First-principles data

| Compound | Space group | Case | measured | Method | Result |
|---|---|---|---|---|---|
| Ti$_{4}$ReOs$_{3}$ | Im-3m | - | - | r²SCAN | electron-phonon resistivity at 300 K 6.7 μΩ·cm |
| Cu$_{2}$Ga$_{2}$SeS$_{3}$ | C2 | - | - | r2SCAN+rVV10 | magnetic moment per atom 0.00 μB/atom |
| alpha-lead(II) oxide | P4/nmm | - | - | a thermal average over PBEsol's bands (fitted to HSE06's, with spin-orbit coupling) | m*$_{cond}$ (electrons, HSE06 bands) 0.386 mₑ; hole conductivity effective mass (HSE06 bands) 1.905 mₑ |
| PtBi2 | P31m | - | resistivity 76.8 μΩ cm (trigonal layered, single crystal, in the basal plane, 300 K, four-probe transport) | r²SCAN | electron-phonon resistivity at 300 K 56.2 μΩ·cm |
| Si4N5 | C2/m | - | - | HSE | computed band-gap energy 4.14 eV |
| ScZr$_{3}$Pd$_{8}$Pt$_{4}$ | I4/mmm | - | - | r²SCAN | computed band-gap energy 0.00 eV |
| PdS (palladium sulfide) | P4$_{2}$/mmc | - | PdS (P42/m): volume 17.07 Å³/atom (diffraction) | r2SCAN+rVV10 | volume 18.6 A^3/atom |
| Tl$_{3}$Er$_{7}$In$_{6}$O$_{24}$ | R-3 | - | - | r²SCAN | compression modulus 157 GPa |
| Ca7Nb8O24 | Pm | - | - | r²SCAN | energy relative to competing phases 46 meV/atom; Fermi-level density of states 0.29 per eV per atom |
| NaBeSb | P6$_{3}$/mmc | - | density 3.71 g/cm³ (Ni2In type, directly measured density) | r2SCAN+rVV10 | ρ$_{calc}$ 3.76 g/cm^3; energy relative to competing phases 4 meV/atom; cohesion energy 2.89 eV atom⁻¹ |
| Sc$_{2}$Te$_{3}$ (scandium(III) telluride) | Fddd | - | volume 29.41 Å³/atom (298 K, diffraction) | HSE | volume 30.1 A^3/atom |
| Ca$_{2}$PdO$_{4}$ | Pbam | - | - | r²SCAN | computed direct gap E$_{g}$^dir 1.38 eV |
| MnFeCo$_{2}$(111) surface | Fm-3m | - | - | r²SCAN | surface formation energy 2.79 J m⁻² |
| HfZrAl$_{5}$Si | Pmma | - | - | the bands' velocities (r2SCAN, with PBEsol's spin-orbit correction) | intraband plasma energy at the r2SCAN level 3.44 eV |
| NaInP | C2/m | - | - | r²SCAN | computed band-gap energy 0.79 eV |
| TbCu4Au | F-43m | - | - | r²SCAN | volume 14.7 A^3/atom |
| Th$_{2}$SnN$_{2}$ | I4/mmm | - | - | r2SCAN+rVV10 | signed spin polarisation of the current (majority +, minority −) 0.00 %; rms Fermi velocity 4.82 10⁵ m/s; minimum plasma frequency over all directions 1.69 eV; resistivity scaling figure of merit ρ$_{0}$ × λ 18.3 10⁻¹⁶ Ω m²; ρλ along the best axis 14.0 10⁻¹⁶ Ω m²; ρλ along the worst axis 46.9 10⁻¹⁶ Ω m² |
| Cu$_{2}$Ge$_{2}$Te$_{3}$ | R-3m | - | - | HSE | computed direct gap E$_{g}$^dir 1.16 eV; computed band gap with SOC 0.82 eV; ρ$_{calc}$ 6.62 g/cm^3; energy relative to competing phases 98 meV/atom |
| Al$_{2}$Ti$_{5}$N$_{3}$ | R-3m | - | - | r2SCAN+DMFT at 600 K with no U on the anions, paramagnetic, from the conductivity under 0.5 eV | DMFT plasma energy from the partial conductivity sum rule with a cutoff of 0.5 eV 3.67 eV |
| α-titanium monoxide(101) surface | - | - | - | GGA-PBEsol | surface formation energy 1.36 J m⁻² |
| Ca$_{2}$LuO$_{2}$N | I4/mmm | - | - | r²SCAN | shear elastic modulus 102 GPa; E 245 GPa |
| BaRuGe3 | I4mm | spin-orbit: if heavy | - | r²SCAN | α²F-weighted log-average phonon energy from r2SCAN, including any correction for SOC 11.9 meV; clean-limit λ$_{L}$ (r2SCAN, SOC-corrected where applicable) 73 nm; clean-limit coherence length (r2SCAN, with any SOC correction) 138 nm; spread of the SC gap Δ(k) over the FS (r2SCAN, incl. any SOC correction) 58 %; electron–phonon coupling constant times mean square phonon energy (r2SCAN, including any spin–orbit correction) 136 meV²; depairing critical current density in the clean limit 14 MA/cm² |
| Be$_{6}$B$_{2}$S | Immm | - | - | r²SCAN | shear elastic modulus 131 GPa; E 292 GPa |
| LuYGaSbO$_{7}$ | P4$_{1}$22 | - | - | HSE | computed band-gap energy 4.21 eV |